DFT results

With r²SCAN+U, we obtain for CrAl$_{3}$O$_{6}$ [Pc] (at 300 K) a phononic part of the thermal conductivity for heat flow along the crystallographic a axis of 29 W/m·K, a phonon thermal conductivity along b of 25 W/m·K and a phonon thermal conductivity parallel to c of 25 W/m·K. With r²SCAN+U, we obtain for VOF [P2$_{1}$] (at 300 K) a phononic part of the thermal conductivity for heat flow along the crystallographic a axis of 11 W/m·K, a phonon thermal conductivity along b of 12 W/m·K and a phonon thermal conductivity parallel to c of 17 W/m·K. Calculations on Pt$_{2}$ZrMgSb$_{2}$ [I-42d] (at 300 K) with r2SCAN meta-GGA yield a phononic part of the thermal conductivity for heat flow along the crystallographic a axis of 8.0 W/m·K, a phonon thermal conductivity along b of 8.0 W/m·K and a phonon thermal conductivity parallel to c of 7.9 W/m·K. Calculations on InAlB$_{2}$O$_{6}$ [R-3] (at 600 K) with r2SCAN meta-GGA yield a phononic part of the thermal conductivity for heat flow along the crystallographic a axis of 9.4 W/m·K, a phonon thermal conductivity along b of 9.4 W/m·K and a phonon thermal conductivity parallel to c of 7.5 W/m·K. Calculations on TaMnLaSrO$_{6}$ [Pc] (at 600 K) with r²SCAN+U yield a lattice thermal conductivity (k$_{L}$) of 1.8 W/m·K, a κ$_{L}$ (isotopically pure) of 1.8 W/m·K, a polycrystalline lattice thermal conductivity (100 nm grain size) of 1.6 W/m·K, a phononic thermal diffusivity of 0.61 mm²/s, a C$_{V}$/V of 2.95 MJ/(m³ K) and an anharmonic phonon line width in % of frequency (heat-capacity-weighted average) of 7.2. With r2SCAN meta-GGA, we obtain for Co2Al9 [P21/c] (at 600 K) (remark: metallic, and in good metals electrons carry most of the heat; by r2SCAN, their part is 26 W/(m K) at 300 K; the lattice part leaves out scattering by electrons, so may be too high) a lattice thermal conductivity (k$_{L}$) of 2.3 W/m·K, a κ$_{L}$ (isotopically pure) of 2.3 W/m·K, a polycrystalline lattice thermal conductivity (100 nm grain size) of 2.0 W/m·K, a phononic thermal diffusivity of 0.85 mm²/s, a C$_{V}$/V of 2.72 MJ/(m³ K) and an anharmonic phonon line width in % of frequency (heat-capacity-weighted average) of 3.7. With r²SCAN+rVV10, we obtain for 2H-GaS (at 300 K) a lattice thermal conductivity (k$_{L}$) of 27 W/m·K, a κ$_{L}$ (isotopically pure) of 29 W/m·K, a polycrystalline lattice thermal conductivity (100 nm grain size) of 12 W/m·K, a phononic thermal diffusivity of 16 mm²/s, a C$_{V}$/V of 1.72 MJ/(m³ K) and an anharmonic phonon line width in % of frequency (heat-capacity-weighted average) of 0.49. Experiment gives GaS (P63/mmc) a thermal conductivity of 10 W/(m K) (single crystal, in the basal plane, 295 K, steady-state heat flow). Calculations on FeY$_{3}$O$_{6}$ [Cmc2$_{1}$] (at 600 K) with r²SCAN+U yield a lattice thermal conductivity (k$_{L}$) of 2.9 W/m·K, a κ$_{L}$ (isotopically pure) of 2.9 W/m·K, a polycrystalline lattice thermal conductivity (100 nm grain size) of 2.4 W/m·K, a phononic thermal diffusivity of 0.99 mm²/s, a C$_{V}$/V of 2.92 MJ/(m³ K) and an anharmonic phonon line width in % of frequency (heat-capacity-weighted average) of 4.1. Calculations on MgTiN2 [Pnma] (at 600 K) with r2SCAN meta-GGA yield a phononic part of the thermal conductivity for heat flow along the crystallographic a axis of 6.7 W/m·K, a phonon thermal conductivity along b of 16 W/m·K and a phonon thermal conductivity parallel to c of 6.5 W/m·K. Calculations on MgMn2(BO3)2 [R-3] (at 600 K) with r²SCAN+U yield a lattice thermal conductivity (k$_{L}$) of 2.4 W/m·K, a κ$_{L}$ (isotopically pure) of 2.5 W/m·K, a polycrystalline lattice thermal conductivity (100 nm grain size) of 2.2 W/m·K, a phononic thermal diffusivity of 0.66 mm²/s, a C$_{V}$/V of 3.64 MJ/(m³ K) and an anharmonic phonon line width in % of frequency (heat-capacity-weighted average) of 5.9. With r2SCAN meta-GGA, we obtain for TiMn$_{2}$Se$_{4}$ [Cm] (at 300 K) a phononic part of the thermal conductivity for heat flow along the crystallographic a axis of 1.1 W/m·K, a phonon thermal conductivity along b of 2.1 W/m·K and a phonon thermal conductivity parallel to c of 1.1 W/m·K. With r2SCAN meta-GGA, we obtain for Y3AgO6 [P-1] (at 600 K) a lattice thermal conductivity (k$_{L}$) of 4.8 W/m·K, a κ$_{L}$ (isotopically pure) of 4.8 W/m·K, a polycrystalline lattice thermal conductivity (100 nm grain size) of 3.3 W/m·K, a phononic thermal diffusivity of 1.7 mm²/s, a C$_{V}$/V of 2.89 MJ/(m³ K) and an anharmonic phonon line width in % of frequency (heat-capacity-weighted average) of 4.7.